formula	space group	case	theory	remark	theoretical energy gap [eV]	expt.
orthorhombic PAsO4	Pnma	-	r2SCAN+rVV10	-	5.4	-
Au	-	ε_biax = +1.6% in the (001) plane	DFT-r2SCAN	-	0.0	unstrained Au (Fm-3m): band gap = 0 eV (a metal, no gap)
14H-SiC	P3m1	+1.5% biaxial strain in the (10-10) plane	GLLB-SC	-	2.8	unstrained SiC (phase not stated): band gap = 3.26 eV
CO2	P6222	-	DFT-PBEsol	-	6.2	-
tetragonal ordered Hf0.5Zr0.5O2	P-4m2	at the lattice parameters of HfTiO4	DFT-HSE06	-	5.9	-
cubic GaSn3	Fm-3m	under an applied pressure of 6 GPa	TPSS	-	0.0	-
monoclinic WTi3Si4	Pm	uniaxial [100] strain of +1%, laterally clamped	PW91	-	0.0	-
trigonal Sn2PtS4Se2	P3m1	under an applied pressure of 1 GPa	DFT (LDA)	-	0.0	-
trigonal HfSSe	P3m1	ε_biax = +0.5% in the (0001) plane	GW (G0W0@LDA)	-	1.2	-
tetragonal Ta2O5	I4/mmm	under an applied pressure of 6 GPa	WC	-	1.7	Ta2O5 (Amm2) at ambient pressure: band gap = 4.0 eV (powder, diffuse reflectance)
InP3O9	Cc	-	HSE06@PBE	-	6.7	InP3O9 (phase not stated): band gap = 5.6 eV
SbBr3	R-3	-	DFT (LDA)	-	2.2	-
trigonal AlGa3N2P2	P3m1	-	DFT (LDA)	-	0.0	-
hexagonal ordered W0.5Mo0.5Se2	P-6m2	-	rVV10	-	0.8	W0.5Mo0.5Se2 (monolayer, P63/mmc): optical gap = 1.57 eV (monolayer, 300 K, photoluminescence)
trigonal HfZrTiN3	P3m1	ε_biax = +0.75% in the (0001) plane	PW91	-	0.0	-
cubic AlN	Fm-3m	-	DFT-HSE06	-	5.8	AlN (adamantine, P63mc): band gap = 6.2 eV (300 K)
ordered In0.5Ga0.5Se	-	freestanding sheet, uniaxial strain εyy = +1.6%, y in-plane and ⊥ shortest lattice vector	HSE06+D3(BJ)	doubtful: the step to a band edge, which was taken from another method's bands, may not hold here	2.1	-
rock salt BaS	Fm-3m	ε_biax = +1% in the (001) plane	HSE06@PBE	-	3.0	unstrained BaS (Fm-3m): band gap = 3.81 eV (an indirect gap, at an unstated temperature)
tetragonal ordered Hf0.5Ti0.5O2	I41/amd	-	DFT-HSE06	-	5.3	Hf0.5Ti0.5O2 (orthorhombic, Pbcn): optical gap = 3.42 eV (film, annealed, indirect allowed transition, XPS Hf:Ti 0.38:0.62, optical absorption)
K3NaCr2O8	P-3m1	-	DFT (LDA)	-	2.9	-
rhombohedral Y2CdP2Br2	R3m	-	AM05	-	0.4	-
rhombohedral PbGePAs	R3m	-	DFT-r2SCAN	-	0.0	-
wurtzite AlP	P63mc	+2% uniaxial strain along [1-100]	GW (G0W0@PBE)	-	2.6	unstrained AlP (F-43m): band gap = 2.45 eV (300 K, indirect absorption edge)
tetragonal ThRh2Si2	I4/mmm	ε_biax = +2.4% in the (100) plane	r2SCAN+rVV10	-	0.0	-